Calculated properties

According to PBE0, α-CeC2 (remark: in its own antiferromagnetic order) has a net magnetization of 0.00 Bohr magnetons per atom. According to DFT-PBEsol, EuMg2Sb2 in #164 has a net magnetization of 1.40 Bohr magnetons per atom. Experimentally, it has a saturation moment per atom of 1.4 μB (trigonal CaAl2Si2-type, single crystal, in a saturating field, 1.8 K, isothermal magnetization up to 5.5 T). According to revPBE, LaV2Al20 in Fd-3m has a net magnetization of 0.00 Bohr magnetons per atom. According to rVV10, Ca2CuO3 in #71 (remark: in its own antiferromagnetic order) has a net magnetization of 0.00 Bohr magnetons per atom. At the RPBE level, Mn2O3 in Pbca (remark: in its own antiferromagnetic order) shows a net magnetization of 0.00 Bohr magnetons per atom. According to LAK, GdB6 in #221 (remark: in its own antiferromagnetic order) has a net magnetization of 0.00 Bohr magnetons per atom. At the vdW-DF-cx level, NaV2O4 in C2/c shows a net magnetization of 0.00 Bohr magnetons per atom. At the revPBE level, TlAgSe2 in #162 shows a net magnetization of 0.00 Bohr magnetons per atom. According to r2SCAN+rVV10, Heusler Rh2MnGe in Fm-3m has a net magnetization of 1.25 Bohr magnetons per atom. Measurements on it find a saturation moment per atom of 1.16 μB (L2_1 Heusler). According to B3LYP, MnNi in #123 has a net magnetization of 2.50 Bohr magnetons per atom. At the r2SCAN+D4 level, ThRh3 in #221 shows a net magnetization of 0.00 Bohr magnetons per atom. According to r2SCAN+D3, ε-FeSi has a net magnetization of 0.00 Bohr magnetons per atom. Experimentally, FeSi (phase not stated) has a saturation moment per atom of 0.1 μB (5 K, disordered alloy, per Fe atom, magnetisation measurements). According to LAK, CoB in #62 (remark: in its own antiferromagnetic order) has a net magnetization of 0.00 Bohr magnetons per atom. According to revPBE, A15 Ti3Ir in Pm-3n has a net magnetization of 0.00 Bohr magnetons per atom. At the B3LYP level, LuCo3B2 in #191 shows a net magnetization of 0.05 Bohr magnetons per atom. At the revTPSS level, CdCl2-type NiCl2 in R-3m (remark: it relaxed far from the starting structure) shows a net magnetization of 0.67 Bohr magnetons per atom. At the PBE+D3 level, ilmenite-type MnTiO3 (remark: D3 may have made this false; in its own antiferromagnetic order) shows a net magnetization of 0.00 Bohr magnetons per atom. At the DFT-r2SCAN level, MnB4 in #14 (remark: in its own antiferromagnetic order) shows a net magnetization of 0.00 Bohr magnetons per atom. According to HSEsol, monoclinic MoO2 in #14 (remark: in its own antiferromagnetic order) has a net magnetization of 0.00 Bohr magnetons per atom. At the DFT-PBE level, EuAuSb in #194 shows a net magnetization of 2.33 Bohr magnetons per atom. When EuAuSb (P63/mmc) is measured, the saturation moment per atom is 2.28 μB (single crystal, in a saturating field, along c, Isothermal magnetization at 2 K). According to OFR2, lacunar spinel GaNb4S8 has a net magnetization of 0.00 Bohr magnetons per atom. At the MS2 level, Cu2NiSn in Fm-3m shows a net magnetization of 0.00 Bohr magnetons per atom. At the PBE+D3 level, inverse spinel CoGa2O4 in #74 (remark: D3 may have made this false; in its own antiferromagnetic order) shows a net magnetization of 0.00 Bohr magnetons per atom. At the DFT (LDA) level, Ni3TeO6 in #146 shows a net magnetization of 0.20 Bohr magnetons per atom.